First-principles data

Compound & Space group & Method & Result & expt. \\
\hline
ordered Ge0.8Sn0.2 & R3m & MACE-MPA-0 (machine-learned potential) & volume 25.6 Å3/atom & - \\
HfInSn intermetallic & Cmcm & GGA-PBEsol & ΔH_f -0.27 eV per atom & - \\
Mg2SiO4 & P-3m1 & DFT-LDA & average electronic part of the relative permittivity 2.831; long-wavelength index of refraction (isotropic average) 1.683; birefringence Δn (n_e − n_o) 0.023 & Mg2SiO4 (forsterite, Pnma): size of the birefringence 0.035 (at 589 nm); Mg2SiO4 (olivine): refractive index 1.651 (at 589 nm, mean index) \\
C3Si2Zr & Imm2 & AM05 & calculated E_g 0.29 eV & - \\
zinc blende aluminium antimonide & - & AM05 & volume 29.7 Å3/atom & volume 28.86 Å³/atom (diffraction) \\
GeO4Ti & I41/a & PBEsol+DMFT & highest long-lived on-site d-electron moment in the paramagnetic (PM) phase 0.000 μB; largest instantaneous d-shell moment m_inst 1.155 μB & - \\
Ge2Si & I41/amd & r2SCAN meta-GGA & volume 21.8 Å3/atom & - \\
GeMg2P4Si & I-4 & SG4 & directional harmonic mean hole mass ⟨1/m_h*⟩⁻¹ 0.339 mₑ; G_H 29.07 GPa; E_VRH 76.98 GPa; elastic constant C11 117.4 GPa; elastic constant C12 54.63 GPa & - \\
LuMoO4F & P-1 & GGA-PBEsol & volume 15.7 Å3/atom & - \\
La4Co3IrGe4 & I-42m & PET-OMat-S (machine-learned potential) & speed of sound (shear waves, polycrystal) 1.766 km s⁻¹; Debye temperature from elastic constants 211.3 K & - \\
ordered ZnS0.8Te0.2 & Imm2 & r2SCAN meta-GGA & bulk modulus 71 GPa & - \\
AgBa2BrO2 & R-3m & GGA-PBEsol & lowest zone-centre optic mode frequency (negative when imaginary) 42.86 cm⁻¹; Tr(κ_L)/3 at 300 K 3.182 W/mK; lattice thermal conductivity perpendicular to the c axis at 300 K 3.244 W/mK; c-axis lattice thermal conductivity at 300 K 3.058 W/mK; average lattice thermal conductivity of the isotopically pure crystal at 300 K 3.199 W/mK & - \\